Computed values

Q: What does DFT-PBEsol give for monoclinic Sn4PbSeTe4 [Cm] (remark: doubtful: differences from other cells or methods may come from unequal k-meshes, smearings or other settings)?
A: The highest zone-centre vibration of the computed cell is 122.8 cm⁻¹.

Task: estimate the DFT-HSE06 result for Ge [P43212].
Answer: calculated band gap 0.9 eV

Task: estimate the DFT-PBEsol result for orthorhombic Hf2TaNbC4 [Cmmm].
Answer: phonon-limited resistivity at 300 K 17 μΩ cm

Task: estimate the DFT-r2SCAN result for BaAl2Se4 [I422].
Answer: volume 29 Å³/atom

Q: What does DFT-PBEsol give for tetragonal LiBeAs [P4/nmm] (-1.5% biaxial strain in the (100) plane)?
A: The lattice constant c is 6.060 Å, the density is 3.649 g/cm³, the mean distance to the nearest neighbour is 2.393 Å, the shortest distance from As to its first shell of neighbours is 2.295 Å, the longest distance from As to its first shell of neighbours is 2.320 Å and the strain normal to the (100) plane is 0.278 %.
In experiments on unstrained LiBeAs (P4/nmm), a = 3.749, c = 6.219 Å (X-ray diffraction). In experiments on unstrained LiBeAs (ZrSiS type, P4/nmm), the density is 3.41 g/cm³ (single crystal).

Q: What does SCAN+rVV10 give for orthorhombic VMnAl2 [Imm2]?
A: The volume is 13 Å³/atom.

Task: estimate the DFT-PBEsol result for rhombohedral Rb2InBiI6 [R3] (at 4 GPa).
Answer: lowest optical phonon at the zone centre (negative if imaginary) 20.52 cm⁻¹

Task: estimate the DFT-HSE06 result for hexagonal Li3Sr3P2Sb [P-62m].
Answer: calculated smallest direct gap 1.755 eV